DFT results

formula, space group, system, theory, remark, result, lab value
a free-standing (001) film of 6 cation layers cut from tetragonal (P42/nmc) ZrO2, -, "indexed on a 3.6 × 3.6 × 5.2 Å cell, bare", one-shot HSE06 on r2SCAN+rVV10 orbitals and geometries, not checked against measurements; it may have no barrier to the lower form; only metastable, surface energy (mean of both faces) 1.27 J/m²; energy relative to the bulk monoclinic (P21/c) phase 437.9 meV per cation, -
freestanding (100)-oriented tetragonal Hf0.5Zr0.5O2 (P42/nmc) thin film with a thickness of 8 cation layers, -, "Miller indices referred to a 3.6 × 3.6 × 5.2 Å cell, alternating Hf and Zr planes, clean surface", PBEsol on r2SCAN+rVV10 geometries, not checked against measurements; it may have no barrier to the lower form; only metastable, surface energy (mean of both faces) 1.55 J/m²; energy relative to the bulk monoclinic (P21/c) phase 555.1 meV per cation, -
free-standing (-201) nanosheet of β-Ga2O3 (C2/m) containing 6 layers of cations, -, "1 × (O → 2 Cl) on every face per 45 Å² cell, 2×1 surface cell, indices w.r.t. the 12.2 × 3.0 × 5.8 Å cell", one-shot HSE06 on r2SCAN+rVV10 orbitals and geometries, not checked against measurements, "surface energy (mean of both faces, relative to the crystal and free HCl and H2O at 0 K) 0.35 J/m²; energy relative to the bulk β (C2/m) phase and free HCl and H2O at 0 K 81.2 meV per cation; energy change from the bare film (per O replaced by 2 Cl, taking up HCl and giving off H2O, negative if favorable) -1.674 eV; change in ionisation energy from the bare film (from the bulk band edge, mean of both faces) 0.62 eV", -
tungsten, #229, "(734)-oriented surface, miscut from (211), without reconstruction", LDA on rescaled PBEsol geometries, not checked against measurements, surface energy 3.92 J/m², W (Im-3m): mean surface energy 2.9 J/m² (crystal-vapour)
unsupported 6-cation-layer slab model of the rutile (P42/mnm) GeO2 (110) surface, -, 2x1 slab supercell without adsorbates, LDA on r2SCAN+rVV10 geometries, not checked against measurements, surface energy (mean of both faces) 1.30 J/m²; energy relative to the bulk rutile (P42/mnm) phase 241.7 meV per cation; magnitude of the difference between its faces' vacuum levels 0.00 eV, -
a free-standing (010) film of 5 cation layers cut from monoclinic (P21/c) HfO2, -, bare, one-shot HSE06 on r2SCAN+rVV10 orbitals and geometries, not checked against measurements, surface energy (mean of both faces) 1.44 J/m²; energy relative to the bulk monoclinic (P21/c) phase 474.1 meV per cation, -
nickel disilicide, -, "(375)-oriented surface, structure: fluorite (C1), reconstruction: none, vicinal to: (111), terrace termination: full Si-Ni-Si layer, edge termination: lowest in PBEsol energy at mid-range μ, least coordinated atom: Si (CN 5), Si surplus over bulk and terraces: 1 per period", r2SCAN+rVV10 on rescaled PBEsol geometries, not checked against measurements, surface energy (chemical potentials midway between the pure elements' limits) 1.60 J/m², -
Co, P63/mmc, "(10-11) surface, unreconstructed, terrace ending in a close pair of planes", RPBE on rescaled PBEsol geometries, not checked against measurements, surface energy 2.15 J/m², "Co (Fm-3m): mean surface energy 1.95 J/m² (solid-vapour, near melting point)"
platinum, #225, "(243)-oriented surface, miscut from (111), without reconstruction", RPBE on rescaled PBEsol geometries, not checked against measurements, surface energy 1.44 J/m², Pt (Fm-3m): mean surface energy 2.49 J/m² (by extrapolating the liquid's surface tension to 0 K)
self-supporting (110)-cut sheet of tetragonal anatase (I41/amd) TiO2 made up of 12 layers of cations, -, each surface carrying 3 added H2O per 25 Å², PBEsol on r2SCAN+rVV10 geometries, the same calculation in r2SCAN+rVV10 missed its lab check, "surface energy (mean of both faces, relative to the crystal and free H2O at 0 K) -0.81 J/m²; energy change from the bare film (per H2O taken up, negative if favorable) -1.059 eV", -
freestanding GaN thin film with (0001) orientation and 6 cation layers derived from the wurtzite structure (P63mc), -, "2×2 surface cell, 1 N³⁻ per 35 Å² added at the polarization's positive end, the same number removed at its negative end", r2SCAN on r2SCAN+rVV10 geometries, "not checked against measurements; unsure, as the film's gap is nearly or fully closed in r2SCAN+rVV10", "surface energy (mean of both faces) 2.80 J/m²; energy relative to the bulk wurtzite (P63mc) phase 511.9 meV per cation; energy change from the bare film (per pair of charges put on the faces, negative if favorable) -2.171 eV; vacuum level at the polarization's positive face minus that at its negative face -1.12 eV", -
"free-standing (10-10) film of hexagonal La2O3, space group P-3m1, 4 cation layers thick", -, "orientation referred to a 3.9 Å × 3.9 Å × 6.1 Å cell, 2×1 periodic cell, after adsorption of 2 H2O per 48 Å² on each face", one-shot HSE06 on r2SCAN+rVV10 orbitals and geometries, the same calculation in r2SCAN+rVV10 missed its lab check, "surface energy (mean of both faces, relative to the crystal and free H2O at 0 K) -0.06 J/m²", -
unsupported 6-cation-layer slab model of the (100) surface of cubic fluorite CeO2 (Fm-3m), -, each surface carrying 3 added HF per 29 Å², r2SCAN on r2SCAN+rVV10 geometries, not checked against measurements, "surface energy (mean of both faces, relative to the crystal and free HF at 0 K) -1.22 J/m²; energy relative to the bulk cubic (fluorite, Fm-3m) phase and free HF at 0 K -375.1 meV per cation; energy change from the bare film (per HF taken up, negative if favorable) -1.775 eV", -
6-cation-layer free-standing (-201) slab of C2/m θ-Al2O3, -, "orientation referred to a 11.8 Å × 2.9 Å × 5.6 Å cell, 2×1 periodic cell, after adsorption of 2 H2O per 41 Å² on each face", LDA on r2SCAN+rVV10 geometries, the same calculation in r2SCAN+rVV10 missed its lab check, "surface energy (mean of both faces, relative to the crystal and free H2O at 0 K) -0.17 J/m²; energy change from the bare film (per H2O taken up, negative if favorable) -2.076 eV", -
a free-standing (101) film of 2 cation layers cut from rutile (P42/mnm) SnO2, -, bare, one-shot HSE06 on r2SCAN+rVV10 orbitals and geometries, not checked against measurements, surface energy (mean of both faces) 1.52 J/m²; energy relative to the bulk rutile (P42/mnm) phase 1289.2 meV per cation, -